DFT results

A sheet of Hf3S2SeTe3 [Cm, monoclinic] (N = 2 layers) was studied in rev-vdW-DF2, where its average DOS within approximately ±0.2 eV of the Fermi level equals 0.155 states/eV per atom.
Within SG4, the (110) facet of Sc4Te4Se [C2/m, monoclinic] (11.3 Å thick film) is found to have an E_vac − EF of 3.63 eV.
Within r2SCAN, Gd incorporated on the Nb sublattice (Gd_Nb) in ferroelectric NbLiO3 (on 1 of 8 sublattice sites) is found to have a theoretical largest eigenvalue gap in the neighborhood of the Fermi level of 3.482 eV and a theoretical electronic gap between occupied and empty levels of 0.000 eV. In experiments on undoped NbLiO3 (R3c), the band gap is 3.95 eV (optical absorption).
Within HSEsol, the (110) surface of FeCoPt [I4mm] (5.7 Å film) (remark: doubtful: the cells may be in different spin or electronic states, so their differences needn't come from the stated change) is found to have a magnetization M of 1.90 μB/atom.
Within PBEsol, a neutral missing Zr atom (V_Zr) in AlZrSc2C [P4/mmm, tetragonal] (30 atoms/cell) is found to have an average DOS within approximately ±0.4 eV of the Fermi level of 0.409 states/eV per atom.
Within r2SCAN, the (100) facet of Fe10Si [C2/m, monoclinic] (9.9 Å thick film) is found to have an average DOS within approximately ±0.2 eV of the Fermi level of 0.646 states/eV per atom, a spin polarisation near the Fermi level of -40.40 % and a max. atomic spin moment ms of 3.154 μB.
Within LDA, the (001) facet of RuTiO4 [P21/c, monoclinic] (9.7 Å thick film) is found to have an average DOS within approximately ±0.2 eV of the Fermi level of 0.456 states/eV per atom.
delafossite InAgO2 was studied in HSE06, where its theoretical largest eigenvalue gap in the neighborhood of the Fermi level equals 1.620 eV and its theoretical electronic gap between occupied and empty levels equals 1.620 eV. In the lab, InAgO2 (R-3m) shows a band gap of 1.92 eV (α, delafossite).